First-principles data

compound & space group & system & method & remark & result & experiment \\
\hline
hexagonal close-packed lanthanum & - & at p = 2 GPa & r2SCAN & - & product of resistivity and electron mean free path along the c direction 7.446 10⁻¹⁶ Ω m² & - \\
GaBPSb & P3m1 & +1.5% biaxial strain in the (0001) plane & PBEsol & - & Debye temperature ΘD from the average sound velocity 435.1 K & - \\
wurtzite magnesium selenide & P63mc & at p = 6 GPa & PBEsol & without LO-TO splitting & highest Γ-point phonon frequency 324 cm^-1 & - \\
rock-salt titanium carbide & - & - & PET-OMAD-S (machine-learned potential) & - & modulus of rigidity (Hill average) 157.2 GPa; Young's modulus E in the Hill approximation 396.6 GPa; C11 543.1 GPa; C12 143.8 GPa; C44 133.9 GPa; maximum zone-centre phonon frequency ω_max of the modelled cell 593.8 cm^-1 & shear modulus 192.9 GPa (isotropic average), Young's modulus 451 GPa (fcc), C11 500 GPa, C12 110 GPa (single crystal), C44 175 GPa (NaCl structure) \\